Computed values

| Crystal | Space group | Case | Method | Remark | Calculated band gap [eV] | experiment |
|---|---|---|---|---|---|---|
| Ba₆Zn₂AgIn₃ | Immm, No. 71 | - | HSE06 | - | 0.00 | - |
| monoclinic MgWO₄ | - | - | CAM-B3LYP | - | 7.94 | optical gap = 4.17 eV (at an unstated temperature, by ultraviolet–visible spectroscopy, on a sample made by solid-state reaction) |
| Zr₂TiCN₂ | P3m1, No. 156 | +3.6% shear strain between [0001] and [1-100] | HSE06 | - | 0.00 | - |
| ZnGaNO | Pca2₁, No. 29 | +3% uniaxial strain along [100] | DSH | - | 3.02 | - |
| β-ZrSi | Cmcm | -3% uniaxial strain along [001] | HISS | - | 0.00 | unstrained ZrSi (B27, Pnma): band gap = 0 eV (metallic, no gap) |
| Zr₂Ti₂Hg | Cmmm, No. 65 | - | HSE06 | - | 0.00 | - |
| Ba₃Fe₂SnO₉ | P3̄m1, No. 164 | - | PBEsol+SOC | - | 0.00 | - |
| Cd2Hg4S3Se3 | P3m1 | +3.6% biaxial strain in the (0001) plane | r2SCAN | doubtful: the gap is so narrow that the bands may be crossed or inverted | 0.07 | - |
| MnFeHfSn₂ | I4̄m2, No. 119 | - | HSE06 | - | 0.00 | - |
| RbAgBr3 | I4/m | +3% uniaxial strain along [100], other dimensions held | PBEsol | - | 0.00 | - |
| MgCdZn₄S₂Se₄ | P1, No. 1 | - | HSE06 | - | 2.56 | - |
| MgBi₂O₄ | C2/m, No. 12 | at 1.5 GPa | HSE06 | - | 2.79 | - |
| Li₂Ba₂PBi | P6̄m2, No. 187 | - | PBE0 | - | 1.79 | - |
| FeNi₆Ge | P4/mmm, No. 123 | -0.8% uniaxial strain along [001] | SCAN | - | 0.00 | - |
| HfTa₂CrC₃ | R3m, No. 160 | on the lattice of HfTa2NbC3 | BEEF-vdW | - | 0.00 | - |
| MnFe₃Sn₄ | R3, No. 146 | - | PBEsol | - | 0.00 | - |
| γ-Ba₄Ta₂O₉ | P6₃/m, No. 176 | +1.2% uniaxial strain along [1-100] | r2SCAN | - | 4.56 | - |
| SiGeC2 | P3m1 | at 2 GPa | PBEsol+D3(BJ) | - | 1.59 | - |
| Ba₂InSnAs | P2₁/m, No. 11 | - | PBEsol | - | 0.00 | - |
| Ti2WP2 | P4/mbm | - | WC | - | 0.00 | - |
| SrPbHf₂O₆ | Imm2, No. 44 | - | PBE0 | - | 5.36 | - |
| ordered Mg₀.₂₅Cd₀.₂₅Zn₀.₅O | Pm, No. 6 | - | HSE06@PBE | - | 2.42 | - |
| SrWO₄ | P2/c, No. 13 | - | HSE06 | - | 4.69 | - |
| YMnFeGe₂ | I4̄m2, No. 119 | +1.5% biaxial strain in the (001) plane | HSE06 | - | 0.00 | - |